DFT results

Ca$_4$Mg$_5$V$_6$O$_{24}$ (I4$_1$22)
functional: HSE06 hybrid DFT
ΔE$_f$: -2.81 eV per atom

Ta2FeOsAl2 (Cmcm), (101) surface
functional: r2SCAN meta-GGA
surface energy σ: 2.37 J m-2

Ta$_5$NbIr$_4$Pt$_2$Al$_4$Sb$_2$ (Amm2)
functional: r2SCAN meta-GGA
density: 13.47 g cm⁻³
energy above the lowest-energy combination of other phases: 248 meV per atom
cohesive energy E$_c$: 6.35 eV per atom
density of states at the Fermi level: 0.32 per eV per atom

LaTi$_3$VN$_5$ (Pmmn)
functional: r2SCAN meta-GGA
B$_0$: 221 GPa

La$_3$In$_5$O$_{12}$(100) surface (Ia-3d)
functional: r2SCAN meta-GGA
remark: may be polar
surface energy σ: 1.30 J m-2

Sr3GeO (Pnma)
functional: r2SCAN+rVV10
cell volume per atom: 25.4 A^3/atom
experiment: volume 25.73 Å³/atom (diffraction)

Li2CuPSe4 (I-4), Se vacancy
functional: the study of a defect in HSE06 (with r2SCAN's lattice and size correction)
HSE06 donor ionization energy: 2.09 eV
HSE06-calculated depth of the deepest anion vacancy defect level, measured from the nearer of the VBM and CBM: 0.37 eV

LaCoSi(001) surface (P4/nmm)
functional: r2SCAN meta-GGA
non-dissociative CH$_4$ adsorption energy with the r2SCAN functional: -0.11 eV

LiPrCo26Ni14Al4B12 (R3m)
functional: r2SCAN meta-GGA
shear elastic modulus: 98 GPa
modulus of elasticity in tension: 255 GPa

Mg$_5$O$_4$Te(130) surface (C2)
functional: r2SCAN meta-GGA
remark: may be polar
surface energy σ: 0.76 J m-2

Li3VO4 (I-42m), (111) surface
functional: r2SCAN+rVV10
surface energy σ: 1.06 J m-2

SmIr2Si2 (I4/mmm)
functional: r2SCAN meta-GGA
remark: 4f levels left out
theoretical electronic band gap: 0.00 eV